Calculated properties

PbZn₃S₃Te (space group R3m, #160); r2SCAN; cell volume per atom 24.3 Å³/atom
CdGe₂O₂Cl₂ (space group C2/m, #12); r2SCAN+rVV10; hole effective mass (harmonic mean over directions) 1.829 m₀
MoCuCo (space group P2₁/m, #11), lattice fixed to that of MoIrCo; HSEsol; density of electronic states g(E) within roughly 0.2 eV on either side of the Fermi level 0.338 states/eV per atom
LaOBr (lanthanum oxybromide) (space group P4/nmm, #129); M05; calculated minimum direct band gap 6.455 eV; vs measured: band gap = 5.35 eV (powder, diffuse reflectance)
V₅Ni (space group P6₃/mmc, #194); r2SCAN; cell volume per atom 13.1 Å³/atom
Pb3Cd2S5 (space group I4/mmm), -0.75% biaxial strain in the (100) plane; HSE06; calculated minimum direct band gap 1.159 eV; hole effective mass (harmonic mean over directions) 0.254 m₀; strain energy 0.967 meV atom⁻¹; direction-averaged in-plane stress σip (positive for tension) -0.859 GPa
Ca4Ti3O10 (space group I4/mmm), on the lattice of Ca4Zr3O10; AM05; calculated E_gap 1.50 eV
V₂Al (space group I4/mcm, #140); PBEsol; lowest optical-branch frequency at the BZ center (negative for an imaginary mode) 93.22 1/cm
PbTaNbV₂O₁₁ (space group R3m, #160), -2% (0001) biaxial strain; r2SCAN; length of lattice vector a 5.455 Å; unit-cell edge length c 27.75 Å; crystal density 5.286 g/cm³; average distance from each atom to its closest neighbor 1.804 Å; shortest Ta–X distance (X in the first shell) 1.917 Å; maximum first-shell Ta–neighbour separation r_max 2.008 Å
Ti₃W (space group Immm, #71); PET-OMat-S (machine-learned potential); cell volume per atom 16.7 Å³/atom
CuFe4AlTe8 (space group P-42m); PET-OMat-S (machine-learned potential) (remark: not the ground state); modulus of rigidity (Hill average) 6.64 GPa; isotropic Young's modulus in the Voigt–Reuss–Hill (VRH) scheme 18.25 GPa; second-order elastic constant C11 30.45 GPa; second-order elastic constant C12 21.54 GPa; second-order elastic constant C13 20.61 GPa; second-order elastic constant C33 30.11 GPa
ScSb₃Se₄Te₂ (space group Cm, #8), uniaxial [010] strain of -1%; mTASK; average electron effective mass 0.33 m₀
Zr₂TiPd₂Si₃ (space group Cmc2₁, #36); MACE-MPA-0 (machine-learned potential); modulus of rigidity (Hill average) 71.36 GPa; isotropic Young's modulus in the Voigt–Reuss–Hill (VRH) scheme 184.0 GPa; VRH Poisson's ratio 0.289; vL (polycrystal) 5.985 km/s; aggregate shear-wave velocity VS 3.258 km/s; Debye characteristic temperature from elastic data 426.9 K
MnNi3Se2S2 (space group Cmm2); SevenNet-l3i5 (machine-learned potential); lowest optical-branch frequency at the BZ center (negative for an imaginary mode) 57.83 1/cm
BaLaC (space group P4/nmm, #129), lattice fixed to that of BaLaO; MS-B86bl; calculated E_gap 0.00 eV
WTa₃Te₈ (space group P6̄m2, #187); SCAN; density of electronic states g(E) within roughly 0.4 eV on either side of the Fermi level 0.541 states/eV per atom
C₁₀H₁₆N₂O₂ (space group P1̄, #2), external pressure of 1 GPa; rVV10 (remark: doubtful); hole effective mass (harmonic mean over directions) 4.629 m₀
SrHOBr (space group P6₃mc, #186); PBEsol; hole effective mass (harmonic mean over directions) 1.238 m₀; modulus of rigidity (Hill average) 14.64 GPa; isotropic Young's modulus in the Voigt–Reuss–Hill (VRH) scheme 38.81 GPa; second-order elastic constant C11 64.83 GPa; second-order elastic constant C12 30.52 GPa
Fe (iron) (space group Fm3̄m, #225), uniaxial [111] strain of +1.5%; rMS-RPBEl; density of electronic states g(E) within roughly 0.2 eV on either side of the Fermi level 1.006 states/eV per atom; mean carrier speed at the Fermi energy 3.702 10⁵ m/s; spin polarisation in the vicinity of the Fermi level -69.81 %
Ga₂SnGeO₇ (space group Cm, #8), lattice fixed to that of In₂SnGeO₇; r2SCAN (remark: doubtful); hole effective mass (harmonic mean over directions) 1.875 m₀
Zr₃Ti₃C₂N₄ (space group Pmm2, #25); r2SCAN; length of lattice vector a 3.153 Å; lattice constant b 4.478 Å; unit-cell edge length c 9.474 Å; crystal density 6.174 g/cm³; average distance from each atom to its closest neighbor 2.186 Å; shortest N–X distance (X in the first shell) 2.143 Å
orthorhombic germanium selenide, +1.5% strain along [010], no Poisson relaxation; rev-vdW-DF2; hole effective mass (harmonic mean over directions) 0.366 m₀; strain energy 1.292 meV atom⁻¹; σ_uniaxial (tensile > 0) 1.247 GPa
α-Sr₂CrO₄, ++− spin pattern; HSE03; largest on-site spin moment 1.637 μ_B
Na₅PO₄Te (space group P4/nmm, #129); r2SCAN+D4; E_f -2.00 eV atom⁻¹